GGA-PBE predicts that the (110) surface of cubic zinc monoselenide (10.0 Å thin film) has an E$_{vac}$ − E$_{CBM}$ of 3.62 eV. Measurements on it find an electron affinity of 4.12 eV ((110) face, photoemission ionisation energy minus band gap).
GGA-PBE gives the (100) surface of ZrTiGeSi$_3$ (space group C2) (4.3 Å thin film) (remark: doubtful: it includes the strain energy of another functional's geometry) a surface energy σ of 1.39 J m-2.
GGA-PBE gives the (100) surface of TiPtSiGe (space group Pmn21) (7.2 Å film) a density of electronic states g(E) within roughly 0.2 eV on either side of the Fermi level of 0.772 states/eV per atom.
r²SCAN gives the (001) surface of elemental iron (Fe) (space group Fm$\bar{3}$m) (8.5 Å thin film) (remark: doubtful) an E$_{vac}$ − E$_F$ of 4.96 eV. In experiments on Fe (Im-3m), the work function is 4.4 eV ((001) face, approximate value).
GGA-PBE gives a neutral S antisite on the Cd site (S$_{Cd}$) (site 1 of 2) in ordered Cd$_{0.4}$Zn$_{0.6}$S (space group Cm) (30 atoms/cell) a mean radial displacement of the defect's first coordination shell (positive outward) of -0.036 angstrom and a greatest distance moved by any host atom of 0.355 angstrom.
r2SCAN+D3(BJ) gives Cl substituting for O in O1-CoO2 (space group P-3m1) (1 in 18) a unit-cell parameter a of 2.803 angstrom, a unit cell dimension c of 4.653 angstrom, an average nearest-neighbor distance at the 3-coordinate dopant site of 2.237 angstrom and a change in average atomic volume of 10.47 %.
PBE+D3(BJ) predicts that ordered TaS$_{0.5}$Se$_{1.5}$ (space group Pm) has an average layer-to-layer distance of 6.205 angstrom.
r²SCAN predicts that zinc blende ZnTe has a volume of 28.6 Å^3/atom. Measurements on ZnTe (F-43m) find a volume of 28.22 Å³/atom (diffraction).
HSE predicts that the (11-20) surface of NaBiS2 (space group R-3m) (16.1 Å film) has an ionization potential (IP) of 5.27 eV.
GGA-PBEsol gives NaLi$_3$PbO$_4$ (space group P$\bar{1}$) a static k value of 15.1.
r²SCAN gives the (001) surface of galena (lead monosulfide) (space group Fm$\bar{3}$m) (14.7 Å thin film) an ionization potential (IP) of 4.34 eV. Experiment gives PbS (Fm-3m) an ionisation energy of 5 eV (photoemission threshold).
HSE gives β-Si3N4 (space group P63/m) a calculated energy band gap of 5.71 eV. Experimentally, Si3N4 (amorphous) has a band gap of 5.0 eV (approximate value).
LDA gives Ru$_3$Ni (space group Cmc2$_1$) a density of electronic states g(E) within roughly 0.2 eV on either side of the Fermi level of 1.084 states/eV per atom.
GGA-PBEsol predicts that neutral interstitial Zn (Zn$_{i}$) in Zn$_2$Al$_5$ (space group C2/m) (35 atoms/cell) has a density of electronic states g(E) within roughly 0.4 eV on either side of the Fermi level of 0.365 states/eV per atom.
r²SCAN gives a neutral Nb antisite on the Ta site (Nb$_{Ta}$) in K$_3$Ta$_2$NbO$_9$ (space group P4/mmm) (30-site supercell, all Δμ = 0 relative to the elemental phases) an E$_f$ of 0.76 eV.
LDA predicts that a slab cut parallel to the (100) plane of titanium monosilicide (TiSi) (~7 Å thick, outermost Ti replaced by Hf) has an E$_{vac}$ − E$_F$ of 3.90 eV.